First-principles data

3R-CaSi2 [R-3m]
functional: optB86b-vdW
computed band-gap energy: 0.00 eV
measured: band gap 0 eV (3-layer polytype, metallic, no gap)

WAl2C2 [P63/mmc], no spin
functional: HSE
computed band-gap energy: 0.00 eV

InAlO3 [R3m]
functional: HSE
computed band-gap energy: 3.93 eV

WRe3Co [Amm2]
functional: HSE
computed band-gap energy: 0.00 eV